First-principles data

Ni<sub>4</sub>InBi (space group P-6m2, #187) (P = 8 GPa) was studied in GGA-PBE, where its DOS near E<sub>F</sub> (about ±0.2 eV) equals 0.681 states/eV per atom.
Within GGA-PBEsol, a sheet of CdBrI is found to have a minimum optical phonon frequency ω<sub>min</sub> at the Γ point (imaginary modes negative) of 61.85 cm^-1.
ZnFe<sub>2</sub>HfO<sub>6</sub> (space group R3, #146) was studied in PET-OMat-S (machine-learned potential), where its minimum optical phonon frequency ω<sub>min</sub> at the Γ point (imaginary modes negative) equals 110.7 cm^-1.
Within GGA-PBE, hexagonal WO<sub>3</sub> (space group P6/mmm, #191) is found to have a mean atomic volume of 15 Å3/atom. Experimentally, WO3 (P6/mmm) has a volume of 14.99 Å³/atom (diffraction).
SnWO5 (space group Pmma) (-1.6% biaxial strain in the (001) plane) was studied in GGA-PBE, where its DOS near E<sub>F</sub> (about ±0.4 eV) equals 0.139 states/eV per atom.
Within GGA-PBE, ZnHfP2 (space group R3m) is found to have a mean atomic volume of 23 Å3/atom.
Pb<sub>3</sub>GeSi<sub>6</sub> (space group R3m, #160) was studied in PET-MAD-S 1.6 (machine-learned potential) (remark: without LO-TO splitting), where its highest-frequency Γ mode without LO–TO splitting equals 452 cm^-1.
Within GGA-PBE, Sn<sub>2</sub>ZnS<sub>3</sub> (space group P3m1, #156) is found to have a hole effective mass m<sub>h</sub>* harmonically averaged over directions of 0.503 m_0.